ThCu2P2 (P-3m1): calculated and measured properties

### Volume
| source | value | notes |
|---|---|---|
| HSE06 hybrid DFT | 18.23 Å³/atom | calculated |
| MACE-MPA-0 (machine-learned potential) | 18.31 Å³/atom | calculated |
| LAK | 18.78 Å³/atom | calculated |
| r2SCAN+rVV10 | 17.87 Å³/atom | calculated |
| DFT-LDA | 17.08 Å³/atom | calculated |
| SevenNet-l3i5 (machine-learned potential) | 18.14 Å³/atom | calculated |
| DFT (PBE) | 18.19 Å³/atom | calculated |
| TM | 17.52 Å³/atom | calculated |
| DFT (PBEsol) | 17.48 Å³/atom | calculated |
| r2SCAN meta-GGA | 18.06 Å³/atom | calculated |
| expt. | 18.18 Å³/atom | diffraction |

### Lattice constant c
| source | value | notes |
|---|---|---|
| r2SCAN meta-GGA | 6.487 Å | calculated |
| HSE06 hybrid DFT | 6.473 Å | calculated |
| expt. | 6.469 Å | diffraction |

### Lattice constant a
| source | value | notes |
|---|---|---|
| r2SCAN meta-GGA | 4.009 Å | calculated |
| HSE06 hybrid DFT | 4.033 Å | calculated |
| expt. | 4.028 Å | X-ray diffraction |